As measured, BaSi (Cmcm) has a = 5.028, b = 11.929, c = 4.131 Å (diffraction, on the paper's own axes). As measured, BaSi (Cmcm) at ambient pressure has a density of 4.433 g/cm³ (X-ray). When barium monosilicide (#63) (under an applied pressure of 1 GPa) is calculated with DFT (PBE), the lattice constant a is 5.015 Å, the lattice constant b is 11.99 Å, the lattice constant c is 4.117 Å, the density is 4.437 g/cm³, the mean distance to the nearest neighbour is 2.940 Å and the shortest distance from Ba to its first shell of neighbours is 3.392 Å.
When a nanosheet of Mo2SSe3 (+1% uniaxial strain along the shortest lattice vector) is calculated with DFT (PBE), the energy relative to the unstrained cell is 0.896 meV/atom and the uniaxial stress, positive in tension is 1.035 N/m.
We ran r2SCAN meta-GGA on GeSiO4 (#65) (remark: without LO-TO splitting) and found that its highest zone-center phonon frequency is 906 cm-1.
We ran HSE06 hybrid DFT on a nanosheet of Sn2S3Se (+3% uniaxial strain along the shortest lattice vector) and found that its electron affinity is 5.2 eV.
Measurements on PdSi (Pnma) find a volume of 14.51 Å³/atom (diffraction). We ran DFT (PBE) on palladium monosilicide (#225) and found that its volume is 16 Å³/atom.
When AgZn2InSe4 (Pm) (-3.6% biaxial strain in the (001) plane, other dimensions held) is calculated with PET-MAD-S 1.6 (machine-learned potential), the energy relative to the unstrained cell is 27.20 meV/atom and the mean in-plane stress, positive in tension is -5.161 GPa.
When Sr3SbCl3 (Pm-3m) is calculated with GW (G₀W₀@PBE), the computed band gap is 2.9 eV.
We ran HSE06 hybrid DFT on In3GaN4 (Pm) and found that its computed band gap is 0.9 eV.
We ran MACE-MPA-0 (machine-learned potential) on Li2PbNAs (#123) ((001) plane strained biaxially by +0.5%) and found that its volume is 16 Å³/atom.
We ran DFT (PBEsol) on vacancy-ordered double perovskite cesium chlorostannate (remark: doubtful) and found that its hole mass (harmonic mean over directions) is 1.660 m_e.
We ran DFT (PBE) on BaSrHf2O6 (#123) (using the BaSrTi2O6 cell parameters) and found that its mean electron effective mass is 0.41 m_e.
When LiBSTe (#25) is calculated with PBE+D4, the computed band gap is 0.0 eV.